Computed values

PBEsol gives ordered Mg$_{0.2}$Cd$_{0.8}$Se (I$\bar{4}$) (remark: without LO-TO splitting) a top optical phonon of 274 cm⁻¹.
HSE06 gives UFe6Ge6 (P6/mmm, #191) (remark: doubtful) a volume of 14.9 Å³ per atom.
PET-OMat-S (machine-learned potential) predicts that ScIn$_{3}$C$_{3}$ (P6$_{3}$/mmc) (remark: without LO-TO splitting) has a top optical phonon of 597 cm⁻¹.
PBEsol gives In$_{2}$GeS$_{4}$ (I$\bar{4}$m2) (2 GPa) a density of states within about 0.2 eV of the Fermi level of 0.173 states/eV per atom.
PET-OMAD-S (machine-learned potential) gives wolframite-type MgWO$_{4}$ (P2/c) a volume of 11.0 Å³ per atom. When it is measured, the volume is 11.00 Å³/atom (diffraction).
EV93 predicts that FeNi5 (P4/mmm) (+2% biaxial strain in the (001) plane) has a net moment of 0.98 μB per atom.
SevenNet-0 (machine-learned potential) predicts that Ta$_{6}$ON$_{5}$ (I4/mmm) has a shear modulus (Hill average) of 95.72 GPa, a Young's modulus (Hill average) of 256.6 GPa, an elastic constant C11 of 372.1 GPa, an elastic constant C12 of 212.4 GPa, an elastic constant C13 of 188.4 GPa and an elastic constant C33 of 499.7 GPa.
PBE0 gives Pd2TeSeO6 (Cm) (-1% uniaxial strain along [010]) a calculated band gap of 3.33 eV.